Calculated properties

RbSbClF3 (Pbca, orthorhombic); DFT-r2SCAN; atomic volume 21.3 Å³ per atom
cesium gold selenide (CsAuSe2) (P4/mbm, tetragonal); DFT-r2SCAN; atomic volume 32.9 Å³ per atom
Ca5Zr3F22 (P21212); r2SCAN+rVV10; atomic volume 12.0 Å³ per atom; vs measured: volume 12.21 Å³/atom (296 K, diffraction)
In24CoSi23O72 (P312, trigonal); DFT-r2SCAN; atomic volume 13.4 Å³ per atom
calcium cadmium oxide (CaCd4O5) (P-6m2, hexagonal); r2SCAN+rVV10; atomic volume 15.3 Å³ per atom
silver copper vanadium fluoride (Ag11CuV12F72) (C2/m, monoclinic); DFT-r2SCAN; atomic volume 14.8 Å³ per atom
indium bromide (InBr) (Cmcm, orthorhombic); r2SCAN+rVV10; atomic volume 31.1 Å³ per atom; vs measured: volume 32.67 Å³/atom (diffraction)
NiSbTe (P213, cubic); DFT-r2SCAN; atomic volume 21.3 Å³ per atom
HfTaCN (P4/mmm); DFT-r2SCAN; atomic volume 11.4 Å³ per atom
Ba-Zn-In compound BaZnIn (Pnma, orthorhombic); DFT-r2SCAN; atomic volume 29.0 Å³ per atom
copper hafnium nitride (CuHf6N4) (R-3m, rhombohedral); DFT-r2SCAN; atomic volume 13.7 Å³ per atom
Mn3CoSi (P213); DFT-r2SCAN; atomic volume 12.4 Å³ per atom
ordered ZnTe0.5Se0.5 (P-4m2, tetragonal); HSE06+D3; atomic volume 24.8 Å³ per atom
barium lanthanum scandium oxide (Ba8La15ScO32) (R-3m, rhombohedral); DFT-HSE06; atomic volume 20.1 Å³ per atom
CdAg2SiS4 (I-42m, tetragonal); DFT-r2SCAN; atomic volume 22.3 Å³ per atom
Dy4As3S (I4/mmm, tetragonal); DFT-r2SCAN; atomic volume 23.5 Å³ per atom